According to DFT (r2SCAN), Gd2CHF (P3m1) has a density ρ of 7.63 g/cm^3, a decomposition energy (negative if stable) of 22 meV/atom and an atomization energy per atom of 5.34 eV/atom.

When YbTe (Fm-3m) is measured, the band gap is 1.75 eV (upper end of a quoted experimental range). According to r²SCAN+rVV10, YbTe (F-43m) has a theoretical energy gap of 0.36 eV.

According to DFT (r2SCAN), Lu4Ni3O9 (C2/m) has a density ρ of 9.30 g/cm^3, a decomposition energy (negative if stable) of 120 meV/atom and an atomization energy per atom of 6.28 eV/atom.

According to r²SCAN+rVV10, Cs2HBr (R-3m) has a ΔEf of -1.14 eV/atom.

At the r²SCAN+rVV10 level, Cs2Bi2ZrSe6 (P-31m) shows a V/N of 33.9 Å^3/atom.

According to DFT (PBE), NaBeP (P4/nmm) has a density ρ of 2.19 g/cm^3, a decomposition energy (negative if stable) of 15 meV/atom and an atomization energy per atom of 3.23 eV/atom.

At the DFT (r2SCAN) level, GdMg3Ir5B (P2/m) shows a magnetic moment of 0.00 Bohr magnetons per atom.

According to r²SCAN+U, Mg3Ni4O8 (R-3m) has a magnetic moment of 0.00 Bohr magnetons per atom.

At the hybrid DFT (HSE06) level, Rb2Te2 (P-62m) shows a theoretical min. direct gap of 1.73 eV.

At the hybrid DFT (HSE06) level, NaLiTcO4 (Imma) shows a theoretical energy gap of 1.39 eV.

According to r²SCAN+rVV10, TlSnSbO6 (P4_2nm) has a ΔEf of -1.50 eV/atom.

At the r²SCAN+rVV10 level, Cu2TcOCl4 (P4/m) shows a ΔEf of -0.82 eV/atom.